Computed values

rhombohedral BaBi2ZrO6 (#148) was studied in r2SCAN, where its density ρ equals 7.016 g/cm^3, its mean NN distance equals 2.203 Å, its unit-cell edge length a equals 6.431 Å, its lattice parameter c equals 14.72 Å and its mean Ba-site bond distance (CN = 6) equals 2.658 Å.
Ni2In-type Mg2Sn (#194) was studied in HSE06, where its average DOS within approximately ±0.2 eV of the Fermi level equals 0.350 states/eV per atom.
CuC4N2H4Cl2 (C2/m) was studied in PBEsol+SOC, where its magnetic moment per atom equals 0.08 μB per atom.
Within MACE-MPA-0+D3(BJ) (machine-learned potential), rhombohedral Y2InAlS6 (#146) is found to have a Hill shear modulus of 21.21 GPa, an E_VRH of 58.15 GPa, a C11 of 120.5 GPa, a C12 of 79.62 GPa, a C13 of 53.12 GPa and a C33 of 86.40 GPa.
trigonal Cu3Te2 (#164) was studied in PBEsol, where its C33 equals 146.1 GPa, its C44 equals 37.23 GPa, its orientationally averaged unscreened plasma frequency equals 4.737 eV, its unscreened plasma energy in the basal plane equals 5.133 eV, its intraband plasma frequency ωp (E ∥ c) equals 3.821 eV and its direction-averaged ρλ equals 16.48 10⁻¹⁶ Ω m².
Within HSE06, monoclinic Ru2PtCuAl2 (#5) is found to have an atomic volume of 13.6 Å³/atom.
Within LDA, orthorhombic CaAu (#63) (remark: without LO-TO splitting) is found to have a highest phonon wavenumber at q = 0 (without LO–TO splitting) of 213 cm-1.
Within r2SCAN, Ti2W (I4/mmm) (+3% biaxial strain in the (001) plane, other dimensions held) is found to have a mean NN distance of 2.754 Å, a minimum distance from Ti to its nearest neighbors of 2.754 Å and a longest Ti bond length in the first coordination shell of 3.344 Å.
Within HISS, α-KrF2 (#139) (under 2 GPa) is found to have a computed Eg^dir of 6.401 eV.
tetragonal Sb4GaNAs4 (#82) was studied in r2SCAN, where its density ρ equals 5.842 g/cm^3, its mean NN distance equals 2.349 Å, its unit-cell edge length a equals 8.242 Å, its lattice parameter c equals 7.285 Å and its Sb-site bond distance averaged over the first neighbor shell equals 2.247 Å.
Within vdW-DF2, cubic MgLa3O (#221) is found to have an atomic volume of 28.8 Å³/atom.
trigonal RbCu3SSe (#156) was studied in r2SCAN+SOC, where its formation energy per atom equals -0.56 eV/atom.
Within HISS, tetragonal ScRh2Si2 (#139) (same cell size and shape as ScCu2Si2) is found to have an average DOS within approximately ±0.2 eV of the Fermi level of 0.297 states/eV per atom.
trigonal SrAg2Se2 (#164) was studied in HISS+SOC, where its atomic volume equals 24.9 Å³/atom.
Within LDA, TiN ((001) biaxial strain, ε = +1%) is found to have an atomic volume of 9.3 Å³/atom. When unstrained TiN (Fm-3m) is measured, the volume is 9.49 Å³/atom (diffraction).
LiSbF6 (Fm-3m) was studied in PBEsol, where its Poisson's ratio (Voigt–Reuss–Hill average) equals 0.284, its aggregate compressional wave velocity VP equals 3.895 km/s, its transverse elastic wave velocity in the polycrystal equals 2.139 km/s and its Debye temperature ΘD from the average sound velocity equals 286.2 K.
Within PBEsol, rhombohedral TlAlNAs (#160) is found to have a formation energy per atom of 0.00 eV/atom.
tetragonal Y2ScInN4 (#123) was studied in vdW-DF3-opt1, where its computed band-gap energy equals 0.00 eV.
Within r2SCAN+SOC, Ga4NP2Bi (R3m) is found to have an atomic volume of 20.4 Å³/atom.
Within r2SCAN, orthorhombic TiAuAl (#71) is found to have a resistivity ρ at 300 K of 45.4 micro-ohm cm.
Within r2SCAN+D3(BJ), orthorhombic Sb2ZrO5 (#36) is found to have an average electron effective mass of 0.70 m0.
rhombohedral Pb2BiNbO6 (#146) (same cell size and shape as Sn2BiNbO6) was studied in HSE06, where its computed band-gap energy equals 3.15 eV.
Within LDA, 2H-TaS2 (uniaxial [11-20] strain of +3%) is found to have an average DOS within approximately ±0.2 eV of the Fermi level of 0.783 states/eV per atom, an elastic strain energy of 8.714 meV atom⁻¹ and a uniaxial stress σ (positive in tension) of 5.139 GPa.
Within HSE06, rhombohedral Rb3Al2GaBi3H3 (#146) (uniaxial [1-100] strain of +2%) is found to have a computed band-gap energy of 0.73 eV.